Calculated properties

At the GLLB-SC level, a free-standing 2D crystal of Sn4S3Se (under an in-plane biaxial strain of +1.5%) shows a calculated minimum vertical band gap of 1.805 eV.

At the rVV10 level, GeBiSb3S7 in P3m1 shows a calculated minimum vertical band gap of 0.428 eV.

According to GLLB-SC, monoclinic Sc2RbCsSe4 in C2/m has a calculated minimum vertical band gap of 3.053 eV.

At the GGA-PBE level, tetragonal scandium tantalate (ScTaO4) in P-4m2 (same cell size and shape as YTaO4) shows a calculated minimum vertical band gap of 2.770 eV.

At the r²SCAN level, SiGe5N8 in Pm (+1.6% biaxial strain in the (001) plane) shows a calculated minimum vertical band gap of 2.825 eV.

According to GW (G₀W₀@PBE), NaBeSb in P63/mmc (-2.4% biaxial strain in the (0001) plane, other dimensions held) has a calculated minimum vertical band gap of 2.129 eV.

At the DFT-LDA level, Cu3NbSe3S in R3m shows a calculated minimum vertical band gap of 1.821 eV.

At the GGA-PBE level, orthorhombic SnHf2SiO8 in Cmm2 ((010) biaxial strain, ε_∥ = +1.5%, ε_⊥ = 0) shows a calculated minimum vertical band gap of 2.432 eV.

At the GW (G₀W₀@PBE) level, NaNO2 in Imm2 (+3% shear strain between [001] and [100]) shows a calculated minimum vertical band gap of 6.678 eV. In the lab, unstrained NaNO2 (Imm2) shows an optical gap of 3.22 eV (77 K, optical absorption onset).

At the HSE level, trigonal Pb3S2Se in P-3m1 ((0001) in-plane biaxial strain of +1.6%) shows a calculated minimum vertical band gap of 0.512 eV.

According to HSE06@PBE, hexagonal AlInS3 in P6_3/mmc (external pressure of 6 GPa) has a calculated minimum vertical band gap of 2.486 eV.

At the HSE06@PBE level, CaH12O6Br2 in P321 (-1% uniaxial strain along [0001]) shows a calculated minimum vertical band gap of 5.431 eV.

According to HSE03, tetragonal LiKTe in P4/nmm ((001) in-plane biaxial strain of -1%) has a calculated minimum vertical band gap of 3.013 eV.

At the PBE0@PBE level, Ge4SSe3 in Pmm2 shows a calculated minimum vertical band gap of 1.616 eV.

At the HSE06@PBE level, LiInO2 in R-3m (-1.5% uniaxial strain along [0001]) shows a calculated minimum vertical band gap of 4.063 eV.

According to DFT-LDA, tetragonal zirconium germanate (ZrGeO4) in I-4m2 ((110) in-plane biaxial strain of +1.5%) has a calculated minimum vertical band gap of 3.338 eV.

According to GGA-PBEsol, monoclinic tungsten(VI) oxide in P2_1/c ((100) in-plane biaxial strain of -2.4%) has a calculated minimum vertical band gap of 1.436 eV. As measured, unstrained WO3 (P21/c) has a smallest direct gap of 3.5 eV (direct optical gap, photoelectrochemical).

According to r²SCAN, rhombohedral K2ClBr in R-3m ((0001) in-plane biaxial strain of +0.5%) has a calculated minimum vertical band gap of 5.215 eV.

According to B3LYP, cubic cesium lead triiodide (external pressure of 2 GPa) has a calculated minimum vertical band gap of 2.045 eV.

At the HSE06@PBE level, trigonal Sn4S7Se in P3m1 ((0001) in-plane biaxial strain of +1.2%) shows a calculated minimum vertical band gap of 1.830 eV.

According to GW (G₀W₀@PBE), cubic STO has a calculated minimum vertical band gap of 3.669 eV. Experiment gives it a smallest direct gap of 3.75 eV (cubic perovskite).

According to PBEsol+D3(BJ), hexagonal cadmium sulphide (CdS) in P6_3/mmc has a calculated minimum vertical band gap of 0.626 eV. As measured, CdS (wurtzite, P63mc) has a band gap of 2.42 eV (at Γ).

At the HSE06@PBE level, a sheet of MoSTe (+2% biaxial strain in its plane) shows a calculated minimum vertical band gap of 1.766 eV.

At the GW (G₀W₀@PBE) level, zinc-blende gallium nitride in F-43m (external pressure of 4.5 GPa) shows a calculated minimum vertical band gap of 2.654 eV. In experiments on GaN (cubic, F-43m) at ambient pressure, the band gap is 3.3 eV.